triclinic C8H8OS2 [P-1]
functional: rVV10
remark: doubtful: the cell isn't fully relaxed
calculated band gap: 1.93 eV

monoclinic CH4N2S [P21/c], at 4 GPa
functional: DFT-LDA
hole mass (harmonic mean over directions): 1.834 m_e

tetragonal Pb6CdSe7 [I4/mmm]
functional: r2SCAN meta-GGA
density: 7.880 g/cm³
mean distance to the nearest neighbour: 2.939 Å
lattice constant a: 4.345 Å
lattice constant c: 42.61 Å
mean distance from the Se site to its 6 nearest neighbours: 3.063 Å

tetragonal SiO2 [I41/amd], +0.5% uniaxial strain along [100]
functional: DFT (PBEsol)
volume: 20.2 Å³ per atom
experimental value: unstrained SiO2 (P3221): volume = 12.56 Å³/atom (diffraction)